Calculated properties

* tetragonal Ta2O5 in No. 141: r²SCAN+rVV10 shear modulus 59 GPa, Young's modulus 164 GPa [experiment: Ta2O5 (amorphous): Young's modulus 140 GPa (500 nm thick deposited film, nanoindentation); Ta2O5 (phase not stated): shear modulus 58 GPa (effective C44 of textured sputtered film, surface acoustic waves)]
* monoclinic Ba3ScInN4 in No. 15: r²SCAN density 4.77 g/cm³, cohesive energy 4.36 eV/atom, states at Fermi level 0.294 per eV per atom
* magnetoplumbite-type BaFe12O19: r²SCAN+U largest atomic moment 3.96 μB, magnetisation 0.66 T, lead of parallel spins over the best other order -231 meV per magnetic atom [experiment: ordered moment 4.27 μB (single crystal, for Fe, 4 K, single-crystal neutron diffraction), saturation magnetisation 0.47 T (298 K)]
* tetragonal AlV2O4 in No. 109: r²SCAN+U formation energy -2.8 eV/atom
* monoclinic V3Se5 in No. 15: r²SCAN+rVV10 formation energy -0.9 eV/atom
* tetragonal MgVO2 in No. 123: r²SCAN+U magnetic moment 0.0 μB/atom
* Zn2PtO4 in Imma: r²SCAN formation energy -1.2 eV/atom
* tetragonal KCuWS4 in No. 82: r²SCAN formation energy -0.9 eV/atom
* LiMnSe2 in I41/amd: r²SCAN volume 19 Å³/atom
* LiBO2 in P41212: r²SCAN formation energy -2.5 eV/atom [experiment: LiBO2 (P21/c): formation enthalpy -1019.2 kJ/mol (298.15 K)]
* orthorhombic I in Cmce: r²SCAN+rVV10 magnetic moment 0.0 μB/atom
* cubic Pd5Se8 in No. 216: r²SCAN volume 22 Å³/atom
* VPd5 in Cmmm: GGA-PBEsol formation energy -0.2 eV/atom
* cubic CsSrRhH6 in No. 216: r²SCAN magnetic moment 0.0 μB/atom
* Ni3GaAs3 in P3m1: r²SCAN+rVV10 volume 16 Å³/atom
* monoclinic NaTiVO5 in No. 14, spin-unpolarized: r²SCAN calculated band gap 2.9 eV